{"compound": "Li2GeO3", "space_group": "Cmc21", "method": "DD-RSH-CAM", "theoretical band gap by DD-RSH-CAM [eV]": 8.23, "experiment": "optical gap = 6.0 eV"}
{"compound": "Mn4Al3B2", "space_group": "Cmmm, #65", "method": "r2SCAN meta-GGA", "volume [Å³/atom]": 11.6}
{"compound": "Ga2SnTe", "space_group": "I-42d, #122", "method": "r2SCAN meta-GGA", "volume [Å³/atom]": 30.0}
{"compound": "Hf3B4", "space_group": "Immm", "method": "r2SCAN meta-GGA", "surface energy of the lowest termination of the easiest face at the B-rich limit [J/m²]": 1.95, "work function of the lowest termination of the easiest face at the B-rich limit [eV]": 3.51}
{"compound": "Sc3ZrON3", "space_group": "I-43m", "system": "no spin", "method": "r2SCAN meta-GGA", "volume [Å³/atom]": 11.4}
{"compound": "Zr2SiAsSe2", "space_group": "P-4m2", "method": "r²SCAN+rVV10", "formation energy [eV/atom]": -1.23}
{"compound": "CsCd(NO3)Br2", "space_group": "P63/mmc", "method": "HSE06 hybrid DFT", "theoretical band gap [eV]": 4.80}
{"compound": "La4CoCu3", "space_group": "Pmm2, #25", "method": "r²SCAN+rVV10", "magnetic moment [μB/atom]": 0.05}
{"compound": "NiIr8", "space_group": "I4/mmm, #139", "method": "r2SCAN meta-GGA", "density [g/cm³]": 21.24, "energy above competing phases [meV/atom]": 31, "cohesive energy [eV/atom]": 6.79, "states at Fermi level [per eV per atom]": 1.06}
{"compound": "Nb4SiB", "space_group": "P4/mcc, #124", "method": "r2SCAN meta-GGA", "formation energy [eV/atom]": -0.61}
{"compound": "B2 ScZn", "system": "(111)-oriented surface", "method": "r2SCAN meta-GGA", "surface energy [J/m2]": 1.59}
{"compound": "LaMg3Mn2O8", "space_group": "Amm2", "system": "(010) surface", "method": "r2SCAN meta-GGA", "remark": "perhaps lowered by a distortion", "surface energy [J/m2]": 1.44}
{"compound": "ordered Ba0.25Sr0.75TiO3", "space_group": "I4mm, #107", "method": "r²SCAN for the defects, against the other code's G0W0 band edges", "p-type doping limit above G0W0's valence-band top [eV]": 1.12, "n-type doping limit below G0W0's conduction-band bottom [eV]": -0.98}
{"compound": "La3B2N4", "space_group": "Immm, #71", "method": "r2SCAN meta-GGA", "bulk modulus [GPa]": 144}
{"compound": "Ti7VN8", "space_group": "Fm-3m, #225", "method": "r²SCAN+rVV10", "largest atomic moment [μB]": 1.42, "magnetisation [T]": 0.09, "size of the spin polarisation at Fermi level [%]": 16, "lead of parallel spins over the best other order [meV per magnetic atom]": 69}
{"compound": "ordered TiGe1.5Si0.5", "space_group": "Pmma, #51", "system": "fluorine in an interstitial position", "method": "r2SCAN meta-GGA", "binding energy of one added F atom [eV]": 0.77, "volume that one added F atom takes up [Å³]": 16.4, "change of the cell's net moment with one F atom added [μB]": 0.00}
{"compound": "Dy2Te4SO14", "space_group": "P-1, #2", "system": "(001)-oriented surface", "method": "r²SCAN+rVV10", "remark": "4f levels left out", "semilocal ionisation energy [eV]": 7.68, "semilocal electron affinity [eV]": 3.68}
{"compound": "MnGa4O8", "space_group": "C2/m, #12", "method": "r2SCAN meta-GGA", "formation energy [eV/atom]": -2.06}
{"compound": "BiIn2Te3", "space_group": "Immm, #71", "method": "r2SCAN meta-GGA", "bulk modulus [GPa]": 40}
{"compound": "ordered Zr0.75Ti0.25N", "space_group": "R-3m, #166", "method": "DFT (PBEsol)", "bulk modulus [GPa]": 273}
{"compound": "Cd(NO3)(OH)·H2O", "space_group": "Pbca, #61", "method": "r²SCAN+rVV10", "magnetic moment [μB/atom]": 0.00}
{"compound": "ZrRuH3", "space_group": "Pm-3m, #221", "method": "r²SCAN+rVV10", "formation energy [eV/atom]": -0.25}
{"compound": "SrGeSe2", "space_group": "P2_1/c, #14", "system": "(210)-oriented surface", "method": "r²SCAN+rVV10", "surface energy [J/m2]": 0.49}
{"compound": "CsCl-type TiRe", "system": "(210)-oriented surface", "method": "r2SCAN meta-GGA", "surface energy [J/m2]": 3.06}
{"compound": "Ba2S3", "space_group": "I4_1md, #109", "method": "r²SCAN+rVV10", "electron effective mass [m_e]": 0.78}
{"compound": "hexagonal gallium(III) nitride", "method": "QSGW with the vertex", "band gap by QSGW with the vertex [eV]": 3.89, "least direct gap by QSGW with the vertex [eV]": 3.89, "experiment": "band gap = 3.44 eV (direct), band gap = 3.4 eV (wurtzite, optical)"}
{"compound": "AlSiTe", "space_group": "R-3m, #166", "method": "HSE06 hybrid DFT", "theoretical least direct gap [eV]": 1.94, "theoretical band gap with spin-orbit coupling [eV]": 1.29}
{"compound": "Y2Cu2Ag", "space_group": "Cmmm", "system": "(061) surface", "method": "r²SCAN+rVV10", "work function [eV]": 3.52}
{"compound": "Sr3Ga3N5", "space_group": "C2/c, #15", "method": "r2SCAN meta-GGA", "formation energy [eV/atom]": -0.74}
{"compound": "Ag2InGaS4", "space_group": "I-4", "method": "r²SCAN+rVV10", "volume [Å³/atom]": 22.7}
{"compound": "Ga3AlP4", "space_group": "P-43m", "method": "HSE06 hybrid DFT", "formation energy [eV/atom]": -0.57}
{"compound": "Lu4Zr3O12", "space_group": "P-1, #2", "method": "r2SCAN meta-GGA", "formation energy [eV/atom]": -3.82}